DFT results

PET-OMat-S+D3(BJ) (machine-learned potential) gives Na2H11PO8 in Pmn21 (+3% uniaxial strain along [100], other dimensions held) (remark: without LO-TO splitting) an ω_max(Γ) of 3503 cm-1.
PET-OMat-S (machine-learned potential) predicts that intermetallic LaAgPb₂Al in I4̄m2 (remark: without LO-TO splitting) has an ω_max(Γ) of 188 cm-1.
PET-OMAD-S (machine-learned potential) predicts that Zr₃CP in Cmcm (remark: without LO-TO splitting) has an ω_max(Γ) of 601 cm-1.
HSE06 gives intermetallic IrPd in I4₁/amd (remark: without LO-TO splitting) an ω_max(Γ) of 245 cm-1.
r2SCAN gives hanawaltite (Hg₇O₃Cl₂) (biaxial ε∥ = -2%, (001) plane) (remark: without LO-TO splitting) an ω_max(Γ) of 575 cm-1.
MACE-MPA-0 (machine-learned potential) gives intermetallic Nb₂Ru₃Mo₄ in P3̄m1 (remark: without LO-TO splitting) an ω_max(Γ) of 201 cm-1.
rev-vdW-DF2 gives Hf₃TeS₅ in P31m (remark: without LO-TO splitting) an ω_max(Γ) of 312 cm-1.
SevenNet-0 (machine-learned potential) gives CaPAsO₆ in P312 (remark: without LO-TO splitting) an ω_max(Γ) of 792 cm-1.
PET-OMat-S (machine-learned potential) gives the titanium tungsten molybdenum carbide Ti₂WMoC₄ in C2/m (remark: without LO-TO splitting) an ω_max(Γ) of 694 cm-1.
HSE06+D3 predicts that beta-InSe (P = 1 GPa) (remark: without LO-TO splitting) has an ω_max(Γ) of 235 cm-1. In experiments on InSe (P63/mmc) at ambient pressure, the highest zone-centre phonon is 227 cm⁻¹ (micro-Raman at room temperature).
PBEsol gives intermetallic MnAg₂Sn in Fm3̄m (remark: without LO-TO splitting) an ω_max(Γ) of 148 cm-1.
SevenNet-0 (machine-learned potential) predicts that HfCuSn in Pnma (remark: without LO-TO splitting) has an ω_max(Γ) of 207 cm-1.
PBEsol predicts that intermetallic GaCdBi₂ in Fm3̄m (remark: without LO-TO splitting) has an ω_max(Γ) of 91 cm-1.
r²SCAN+D3(BJ)-ATM predicts that C₆Cl₄BrNO in P2₁ (remark: without LO-TO splitting) has an ω_max(Γ) of 1584 cm-1.
rVV10 gives Sn₄H₈N₂S₂ in C2/c (remark: without LO-TO splitting) an ω_max(Γ) of 1840 cm-1.
PET-OMat-S (machine-learned potential) gives NiCuSn8 in C222 (remark: without LO-TO splitting) an ω_max(Γ) of 174 cm-1.
MACE-MPA-0 (machine-learned potential) predicts that Ba₃GeSe₄ in P4/mmm (remark: without LO-TO splitting) has an ω_max(Γ) of 186 cm-1.
PET-OMat-S (machine-learned potential) gives intermetallic Mg₄PdRh in Cmmm (remark: without LO-TO splitting) an ω_max(Γ) of 304 cm-1.
PET-OMat-S (machine-learned potential) gives AlCdSbS in R3m (remark: without LO-TO splitting) an ω_max(Γ) of 395 cm-1.
PBEsol gives V7Rh in Im-3m (remark: without LO-TO splitting) an ω_max(Γ) of 300 cm-1.
MACE-MPA-0 (machine-learned potential) predicts that CdSbS₂Cl in C2/m (remark: without LO-TO splitting) has an ω_max(Γ) of 317 cm-1.
PET-OMat-S (machine-learned potential) gives the strontium palladium silicide Sr₂Pd₄Si₃ in I4̄m2 (remark: without LO-TO splitting) an ω_max(Γ) of 354 cm-1.
MACE-MPA-0 (machine-learned potential) predicts that the rhenium iron cobalt germanide ReFeCoGe in F4̄3m (remark: without LO-TO splitting) has an ω_max(Γ) of 180 cm-1.
SevenNet-l3i5 (machine-learned potential) gives Co₂AgSbTe₄ in I4̄2m (remark: without LO-TO splitting) an ω_max(Γ) of 202 cm-1.
MACE-MPA-0 (machine-learned potential) predicts that the indium lead zinc chloride In₂PbZnCl₆ in R3̄ (remark: without LO-TO splitting) has an ω_max(Γ) of 242 cm-1.
PET-OMat-S (machine-learned potential) gives intermetallic W₃Co₄Ag in P3m1 (remark: without LO-TO splitting) an ω_max(Γ) of 254 cm-1.
PET-OMat-S+D3(BJ) (machine-learned potential) predicts that C₇H₁₂Cl₆N₆O₆ in C2 (remark: without LO-TO splitting) has an ω_max(Γ) of 3686 cm-1.
PET-OMAD-S (machine-learned potential) gives Sn₃Cu₂GeTe₆ in C2/m (remark: without LO-TO splitting) an ω_max(Γ) of 152 cm-1.
PET-OMAD-S (machine-learned potential) predicts that intermetallic Ta₆PdSn in P3 (remark: without LO-TO splitting) has an ω_max(Γ) of 225 cm-1.
PET-MAD-S 1.6 (machine-learned potential) gives the aluminum carbide Al₁₃C₂ in R3̄m (remark: without LO-TO splitting) an ω_max(Γ) of 821 cm-1.
r2SCAN predicts that Al₂PAs in P4̄m2 (remark: without LO-TO splitting) has an ω_max(Γ) of 449 cm-1.
PBEsol predicts that Cs4MoS4 in P-43m (remark: without LO-TO splitting) has an ω_max(Γ) of 362 cm-1.